First-principles data

SevenNet-0 (machine-learned potential) run on TiCu2Al (space group No. 216) finished: volume = 13.8 Å³ per atom [measured: TiCu2Al (Fm-3m): volume = 13.66 Å³/atom (diffraction)]
PET-OMat-S (machine-learned potential) run on Ga5AlSb6 (space group No. 21) finished: volume = 30.1 Å³ per atom